Simulation summary

When cerium tetraboride (P4/mbm, tetragonal) is calculated with rVV10, the net magnetization is 0.00 μB per atom.
We ran OFR2 on alpha-samarium (remark: 4f moments left out) and found that its net magnetization is 0.00 μB per atom.
When B19 TiPt is calculated with r2SCANh (remark: in its own antiferromagnetic order), the net magnetization is 0.00 μB per atom.
We ran r2SCAN meta-GGA on GdRh2 (Fd-3m) and found that its net magnetization is 2.34 μB per atom. In the lab, it shows a saturation moment per atom of 2.27 μB (cubic Laves).
When Fe₄O₅ (Cmcm, orthorhombic) is calculated with BEEF-vdW (remark: in its own antiferromagnetic order), the net magnetization is 0.00 μB per atom.
We ran revPBE on bcc iron and found that its net magnetization is 2.21 μB per atom. Experimentally, it has a saturation moment per atom of 2.22 μB (from saturation magnetisation).
When La₄Cu₆MnS₁₀ (P1̄, triclinic) is calculated with rev-vdW-DF2, the net magnetization is 0.24 μB per atom.
When CsCl-type ZrRu is calculated with r2SCAN+D3, the net magnetization is 0.00 μB per atom.
We ran GGA-PBE on α-dicobalt silicide and found that its net magnetization is 0.20 μB per atom.
We ran r2SCAN+D3 on ScRh3 (Pm-3m) and found that its net magnetization is 0.00 μB per atom.
We ran r2SCAN0 on cesium (Im3̄m, cubic) and found that its net magnetization is 0.00 μB per atom.
We ran AM05 on Sc2Co (I4/mcm) and found that its net magnetization is 0.00 μB per atom.
We ran BEEF-vdW on γ-titanium aluminide and found that its net magnetization is 0.00 μB per atom.
When cubic vanadium nitride is calculated with r2SCAN+D3 (remark: in its own antiferromagnetic order), the net magnetization is 0.00 μB per atom.
We ran PBE+D3 on B2 GdRh and found that its net magnetization is 3.51 μB per atom. When GdRh (phase not stated) is measured, the saturation moment per atom is 3.3 μB (4.2 K).
We ran AM05 on 9R-barium ruthenate and found that its net magnetization is 0.00 μB per atom. Experiment gives BaRuO3 (3C cubic perovskite, Pm-3m) a saturation moment per atom of 0.16 μB.
When Cu2MnIn (Fm-3m) is calculated with B3LYP, the net magnetization is 1.05 μB per atom. In the lab, it shows a saturation moment per atom of 1 μB (moment per Mn).
We ran r2SCAN+rVV10 on GdScO3 (Pnma) (remark: in its own antiferromagnetic order) and found that its net magnetization is 0.00 μB per atom.
We ran LAK on GdNi (Cmcm) and found that its net magnetization is 3.77 μB per atom. Measurements on it find a saturation moment per atom of 3.7 μB (bulk magnetization).
When CsCl-type zirconium cobalt is calculated with r2SCAN meta-GGA, the net magnetization is 0.49 μB per atom.
When cobalt tantalate (P4₂/mnm, tetragonal) is calculated with B3LYP (remark: in its own antiferromagnetic order), the net magnetization is 0.00 μB per atom.
When NaV2O5 (Pmmn) is calculated with r2SCAN0 (remark: in its own antiferromagnetic order), the net magnetization is 0.00 μB per atom.
When L12 FePt₃ is calculated with GGA-PBEsol (remark: in its own antiferromagnetic order), the net magnetization is 0.00 μB per atom. In experiments on Fe0.25Pt0.75 (alloy, Fm-3m), the saturation moment per atom is 0.94 μB (4.2 K, magnetization).
We ran r2SCANh on rutile nickel(II) fluoride (P4₂/mnm, tetragonal) (remark: in its own antiferromagnetic order) and found that its net magnetization is 0.00 μB per atom.